Simulation summary

Q: What does DFT-r2SCAN give for Sc<sub>3</sub>Ni<sub>8</sub>Si<sub>4</sub> (No. 225)?
A: The formation energy is -0.7 eV/atom.

Task: estimate the r²SCAN+U result for FeReO<sub>5</sub> (No. 85).
Answer: density 5.77 g/cm³ and energy above competing phases 71 meV/atom

Q: What does DFT-r2SCAN give for KDySiO<sub>4</sub> (No. 62)?
A: The bulk modulus is 110 GPa.

Task: estimate the DFT-PBEsol result for Ca<sub>3</sub>MgSe<sub>4</sub> (No. 221) (compare: mixture).
Answer: volume in PBEsol 24.17 Å³ per atom and formation energy in PBEsol -1.817 eV per atom

Task: estimate the DFT-r2SCAN result for a neutral selenium monovacancy (V<sub>Se</sub>) in NaSr<sub>4</sub>GeSe<sub>4</sub> (No. 81).
Answer: change of the net moment by a vacancy 0.00 μB

Task: estimate the DFT-r2SCAN result for TlLa<sub>3</sub>O<sub>6</sub> (No. 206).
Answer: net magnetic moment 0.0 μB/atom

Q: What does r²SCAN+D4 give for Zr<sub>3</sub>C<sub>2</sub>Bi<sub>2</sub> (No. 166)?
A: The net magnetic moment is 0.0 μB/atom.

Q: What does r²SCAN+rVV10 give for RhZnSb (No. 225)?
A: The density is 8.80 g/cm³, the cohesive energy is 3.83 eV/atom and the states at Fermi level is 0.601 per eV per atom.

Task: estimate the DFT-HSE06 result for AuGaO<sub>2</sub> (No. 166).
Answer: calculated least direct gap 2.98 eV and calculated band gap with spin-orbit coupling 0.95 eV

Task: estimate the DFT-r2SCAN result for a (115)-oriented surface of Mo<sub>5</sub>Al<sub>13</sub> (No. 12).
Answer: surface energy 1.7 J/m2

Q: What does r²SCANh give for NaBa<sub>31</sub>Ti<sub>7</sub>PN<sub>32</sub> (No. 1)?
A: The calculated band gap is 1.9 eV.

Task: estimate the r²SCAN+U+rVV10 result for Rb2Cu3O4 (C2/m).
Answer: largest atomic moment 0.64 μB, magnetisation 0.00 T and lead of parallel spins over the best other order -102 meV per magnetic atom

Task: estimate the DFT-HSE06 result for ordered In<sub>0.5</sub>Al<sub>0.5</sub>F<sub>3</sub> (No. 148).
Answer: calculated least direct gap 7.79 eV

Q: What does DFT-PBEsol give for WFe<sub>2</sub>Be<sub>3</sub> (No. 191)?
A: The shear modulus is 132 GPa and the Young's modulus is 331 GPa.

Task: estimate the DFT-HSE06 result for ZnSb<sub>2</sub>F<sub>8</sub> (No. 12).
Answer: calculated least direct gap 5.87 eV and calculated band gap with spin-orbit coupling 5.63 eV

Task: estimate the DFT-r2SCAN result for ThOsAlH2 (P63/mmc).
Answer: shear modulus 46 GPa and Young's modulus 123 GPa

Q: What does r²SCAN+rVV10 give for HgZn<sub>2</sub>BeTe<sub>4</sub> (No. 111)?
A: The bulk modulus is 52 GPa.

Q: What does learned potential, on a structure that it relaxed and DFT didn't give for a (10-2)-oriented surface of Pd<sub>5</sub>Se<sub>4</sub> (No. 14) (slab: large)?
A: The adsorption energy of C by a learned potential, on a structure that it relaxed and DFT didn't is 3.36 eV, the adsorption energy of CH3 by a learned potential, on a structure that it relaxed and DFT didn't is 0.39 eV and the adsorption energy of C less that of CH3 by a learned potential, on a structure that it relaxed and DFT didn't is 2.98 eV.

Q: What does DFT-r2SCAN give for Sc<sub>4</sub>C<sub>3</sub> (No. 220)?
A: The density is 3.84 g/cm³ and the cohesive energy is 6.21 eV/atom.

Task: estimate the DFT-r2SCAN result for Hf4Ta2TlB8Bi (C2/c).
Answer: volume 13 Å³/atom

Q: What does r²SCAN+rVV10 give for Mg2GaSbO6 (R3)?
A: The formation energy is -2.4 eV/atom.

Q: What does DFT-r2SCAN give for Sc<sub>3</sub>V<sub>11</sub>C<sub>12</sub> (No. 12)?
A: The volume is 10 Å³/atom.

Q: What does DFT-HSE06 give for Tl2WO6 (Aea2)?
A: The calculated least direct gap is 1.34 eV.

Task: estimate the DFT-r2SCAN result for NaAu<sub>2</sub>In<sub>3</sub> (No. 63).
Answer: net magnetic moment 0.0 μB/atom

Q: What does DFT-HSE06 give for Ag<sub>8</sub>Cd<sub>3</sub>MnSn<sub>3</sub>SiTe<sub>12</sub>S<sub>4</sub> (No. 6)?
A: The calculated band gap is 0.8 eV.

Task: estimate the DFT-r2SCAN result for ordered HfGe<sub>0.5</sub>Si<sub>0.5</sub>O<sub>4</sub> (No. 2).
Answer: shear modulus 111 GPa and Young's modulus 290 GPa

Task: estimate the DFT-r2SCAN result for PdInGa (No. 216).
Answer: formation energy -0.4 eV/atom

Task: estimate the DFT-r2SCAN result for Ag20Bi3TcF32 (I-4) (remark: the magnetic order is undecided).
Answer: net magnetic moment 0.1 μB/atom

Task: estimate the DFT-r2SCAN result for 2H-MoTe2 (P63/mmc).
Answer: calculated band gap 1.1 eV
When it is measured, the band gap is 1.0 eV (2H).

Q: What does DFT-r2SCAN give for TiFeSb (No. 216)?
A: The net magnetic moment is 0.3 μB/atom.

Task: estimate the r²SCAN+rVV10 result for the (1-10) surface of V7Te10 (P-1).
Answer: surface energy 0.7 J/m2

Task: estimate the DFT-r2SCAN result for a (11-22)-oriented surface of Sr<sub>6</sub>RhCu<sub>5</sub>As<sub>6</sub> (No. 189).
Answer: adsorption energy of whole CH4 in r2SCAN -0.19 eV